Calculated properties

crystal  symmetry  functional  bulk modulus B [GPa]  experiment
orthorhombic NaCaYCdF$_{8}$  Pmmm  r²SCAN  89  -
VAl  Cmmm  r²SCAN  113  -
Cu3DyMn4O12  Im-3  r²SCAN  232  -
MnIr8  I4/mmm  r²SCAN  331  -
PrAsTe  Pnma  r²SCAN  64  -
orthorhombic Y$_{2}$Te$_{3}$  Fddd  r2SCAN+rVV10  35  -
orthorhombic Sc$_{2}$Rh$_{3}$Au$_{3}$  Pmmm  r2SCAN+rVV10  182  -
Th5GeSe4  I4/m  r²SCAN  102  -
monoclinic CuNb$_{4}$Te$_{2}$Se$_{6}$  C2/m  r2SCAN+D4  43  -
rhombohedral K$_{2}$AuZn  R3m  r2SCAN+rVV10  12  -
GeAs4Se8  F-43m  r2SCAN+rVV10  40  -
tetragonal MgZn$_{4}$O$_{5}$  I-4m2  r2SCAN+rVV10  148  -
monoclinic Lu$_{2}$PtSi$_{2}$  C2/m  r²SCAN  121  -
trigonal BaGaSiH  P3m1  r²SCAN  52  -
HfTiCN  R3m  r2SCAN+rVV10  269  -
triclinic Zn$_{15}$CoV$_{16}$O$_{48}$  P1  r2SCAN+U  139  -
hexagonal YAgSi  P-62m  r²SCAN  94  -
monoclinic La$_{5}$Mo$_{2}$O$_{12}$  C2/m  r²SCAN  145  -
Fe2Al  C2/m  r²SCAN  152  -
orthorhombic Co$_{3}$OsO$_{8}$  Immm  r²SCAN  273  -
orthorhombic HfSn$_{2}$O$_{6}$  Pnnm  PBEsol  201  -
tetragonal BaLa$_{5}$Te$_{8}$  I-4  r2SCAN+rVV10  51  -
hexagonal Cr$_{3}$GaC$_{2}$  P6$_{3}$/mmc  r²SCAN  150  -
zircon-type ScAsO$_{4}$  I4$_{1}$/amd  r²SCAN  162  -
L21 LuAu$_{2}$In  -  r²SCAN  109  bulk modulus 112.5 GPa (powder)
monoclinic Ca$_{3}$PdGe$_{3}$  C2/m  r²SCAN  63  -
tetragonal SrCa$_{2}$Zn  P4mm  r²SCAN  21  -
triclinic Y$_{16}$Bi$_{15}$VO$_{48}$  P1  r²SCAN  47  -
orthorhombic BiF$_{3}$  Pnma  r²SCAN  62  -
InRuO4  P21/c  r²SCAN  200  -
tetragonal YCoIn$_{5}$  P4/mmm  r²SCAN  77  -
hexagonal SrP  P-62m  r²SCAN  48  -